Simulation summary

Task: estimate the DFT-PBEsol result for AlScY₂O₆ (P-6m2, no. 187).
Answer: mass density 4.586 g/cm^3, mean NN distance 2.009 Å, a-axis lattice constant 3.510 Å, lattice parameter c 11.73 Å and average distance from the Y site to its 6 nearest neighbors 2.263 Å

Q: What does DFT-r2SCAN give for Al₃Ga₂Y₃N₈ (P3m1, no. 156)?
A: The average volume per atom is 13.4 Å³ per atom.

Q: What does MEAM (force field) give for PdCo₂ (Immm, no. 71) (-3% biaxial strain in the (001) plane) (remark: doubtful: it relaxed to a cell whose proportions differ from the given one's by over 8%)?
A: The strain energy per atom is 28.20 meV atom⁻¹ and the avg. in-plane stress (+ = tension) is -11.94 GPa.

Task: estimate the revPBE result for Sn6PbSi3 (Cm) (remark: doubtful).
Answer: electronic density of states near the Fermi level (within about 0.2 eV) 0.033 states/eV per atom

Q: What does optB88-vdW give for Mo₂VSc (P2/m, no. 10)?
A: The electronic density of states near the Fermi level (within about 0.2 eV) is 1.019 states/eV per atom and the mean carrier speed at the Fermi energy is 3.796 10⁵ m/s.

Q: What does DFT-PBE give for CdGeAs₄P₂ (P-6m2, no. 187) (at 6 GPa)?
A: The average volume per atom is 18.4 Å³ per atom.

Q: What does DFT-r2SCAN give for Ag3CuIn8 (C222)?
A: The average volume per atom is 21.7 Å³ per atom.

In experiments on MgS (Fm-3m), the highest zone-centre phonon is 240 cm⁻¹ (infrared spectroscopy).
Q: What does SCAN give for MgS (F-43m, no. 216) (remark: without LO-TO splitting)?
A: The highest Γ-point phonon frequency is 343 cm^-1.

Q: What does DFT-PBEsol give for PtRhO₄ (Cmmm, no. 65) (+1.5% uniaxial strain along [010])?
A: The strain energy per atom is 2.447 meV atom⁻¹ and the σ (uniaxial, tension positive) is 5.341 GPa.

Q: What does PBE+D3(BJ) give for NbWS4 (Cm) (-1.2% biaxial strain in the (100) plane)?
A: The electronic density of states near the Fermi level (within about 0.2 eV) is 0.466 states/eV per atom, the strain energy per atom is 4.672 meV atom⁻¹ and the avg. in-plane stress (+ = tension) is -3.306 GPa.

Task: estimate the AM05+SOC result for NdTe (Fm-3m).
Answer: magnetic moment per atom 1.87 μB per atom

Task: estimate the rev-vdW-DF2 result for Hg₃CdS₃Te (Pmm2, no. 25).
Answer: formation enthalpy -0.16 eV per atom

Q: What does revTPSS give for Sc₂GeHfO₇ (Cm, no. 8) (+2% biaxial strain in the (001) plane) (remark: doubtful)?
A: The conduction-band effective mass is 1.54 m_0.

Q: What does DFT-PBEsol give for MgZn2O3 (Imm2) (+1.6% biaxial strain in the (001) plane)?
A: The largest Mg–ligand distance in the first coordination shell is 1.975 Å.

Task: estimate the DFT-PBE result for Hf₅C₂N₃ (R-3m, no. 166).
Answer: electronic density of states near the Fermi level (within about 0.2 eV) 0.225 states/eV per atom

Task: estimate the PBE+D4 result for bütschliite CaK₂C₂O₆ (+3% biaxial strain in the (0001) plane).
Answer: theoretical lowest direct band-gap energy E_dir 4.282 eV

Task: estimate the DFT-PBE result for WLa₂S₆ (R-3, no. 148) (at 1.5 GPa).
Answer: a-axis lattice constant 6.792 Å, lattice parameter c 14.74 Å, mass density 5.531 g/cm^3, mean NN distance 2.486 Å, smallest first-neighbour distance of lanthanum 2.846 Å and largest La–ligand distance in the first coordination shell 3.248 Å

In experiments on unstrained Si3N4 (amorphous), the band gap is 5.0 eV (approximate value).
Task: estimate the GFN1-xTB (tight binding) result for willemite-II Si₃N₄ (I-43d, no. 220) (-1.2% uniaxial strain along [111]).
Answer: theoretical electronic band gap 4.56 eV

Experiment gives unstrained ZnSe0.5Te0.5 (alloy, F-43m) a band gap of 2.12 eV.
Task: estimate the HSE06@PBE result for Zn2SeTe (P-4m2) (-1% uniaxial strain along [110]).
Answer: theoretical lowest direct band-gap energy E_dir 1.671 eV

Q: What does SevenNet-l3i5 (machine-learned potential) give for a 2D sheet of PbFI (-0.75% biaxial strain in its plane) (remark: without LO-TO splitting)?
A: The highest Γ-point phonon frequency is 256 cm^-1.

In the lab, HgCu2GeS4 (I-42m) shows a volume of 19.84 Å³/atom (diffraction).
Task: estimate the PET-OMat-S (machine-learned potential) result for stannite-type HgCu₂GeS₄.
Answer: average volume per atom 20.4 Å³ per atom

Task: estimate the DFT-r2SCAN result for YPd2Si2 (I4/mmm).
Answer: electronic density of states near the Fermi level (within about 0.2 eV) 0.448 states/eV per atom

Q: What does SevenNet-0 (machine-learned potential) give for VMnAs₂ (P-3m1, no. 164)?
A: The bulk modulus K is 84 GPa.

Task: estimate the HSE06@PBE result for a 2D sheet of Pb₂SSe.
Answer: theoretical electronic band gap 1.69 eV

Task: estimate the PBE+U result for TaNi₃Li₂O₈ (R-3m, no. 166).
Answer: magnetic moment per atom 0.21 μB per atom

Q: What does DFT-PBEsol give for Ge₃Si (R3m, no. 160) (+1.2% shear strain between [0001] and [11-20])?
A: The strain energy per atom is 0.469 meV atom⁻¹ and the tangential stress is 0.567 GPa.

Q: What does MACE-MPA-0 (machine-learned potential) give for NbLaPb₂O₆ (C2/m, no. 12)?
A: The bulk modulus K is 97 GPa.

Q: What does DFT-r2SCAN give for InYBa₂Te₅ (Cmc2₁, no. 36)?
A: The formation enthalpy is -1.58 eV per atom.

Q: What does DFT-PBE give for BiNbLi₂O₆ (R-3, no. 148) (+3% uniaxial strain along [0001], other dimensions held)?
A: The conduction-band effective mass is 0.72 m_0.

Q: What does DFT-PBEsol give for AlMn₂ScAs (I4mm, no. 107)?
A: The electronic density of states near the Fermi level (within about 0.2 eV) is 0.654 states/eV per atom, the spin polarization near EF is -3.89 % and the largest local spin magnetic moment μ_spin is 2.092 μB.

Q: What does r²SCAN+D3(BJ) give for TiSSe (P6₃mc, no. 186) (remark: doubtful)?
A: The electronic density of states near the Fermi level (within about 0.2 eV) is 0.137 states/eV per atom.

Task: estimate the DFT-PBE result for Au3Bi3In2Sn (P3m1).
Answer: electronic density of states near the Fermi level (within about 0.2 eV) 0.433 states/eV per atom